Computed values

- Ba2SrTl2AsP3 [Cm, no. 8]: DFT (PBEsol) cell volume per atom 27.9 Å³ per atom
- YAP (yttrium orthoaluminate): hybrid DFT (HSE06) cell volume per atom 10.1 Å³ per atom [lab value: YAlO3 (P63/mmc): volume 12.34 Å³/atom (diffraction)]
- half-Heusler TiCoSb [F-43m], -3% uniaxial strain along [110]: PET-OMAD-S (machine-learned potential) cell volume per atom 16.2 Å³ per atom
- Ba2ZrPbO6 [Fm-3m, no. 225], -0.5% [111] uniaxial strain: PET-MAD-S 1.6 (machine-learned potential) cell volume per atom 15.3 Å³ per atom